Compound, Symmetry, Case, Theory, Result
orthorhombic TeSO, Pbca, -, r2SCAN+rVV10, atomic volume 20.4 Å3/atom
trigonal Gd3In5O12, P-3m1, -, DFT-r2SCAN, largest atom-resolved magnetic moment 6.87 Bohr magnetons; J_s 0.00 T; min(E_non-FM) − E_FM -4 meV per magnetic atom
orthorhombic La2V5Sb3, Amm2, -, r2SCAN+rVV10, ΔH_f -0.53 eV/atom
orthorhombic LuFe, Cmcm, -, DFT-r2SCAN, atomic volume 20.0 Å3/atom
tetragonal Hf2MnIn, P4/mmm, compare: mixture, PBEsol against the same mixture relaxed again, E(compound) − E(competing-phase mixture) in PBEsol 25 meV/atom
cubic CoSe2, Pa-3, -, "derived from a Pourbaix diagram (r2SCAN, with tabulated energies of ions and oxides)", highest energy above the Pourbaix hull per Co atom at pH 0 for potentials from −0.2 to 0.2 V 0.70 eV
monoclinic CaBi2ZrS6, P2/c, -, DFT-r2SCAN, ΔH_f -1.18 eV/atom
cubic Sc2Fe3Si3, Im-3m, -, DFT-r2SCAN, ΔH_f -0.37 eV/atom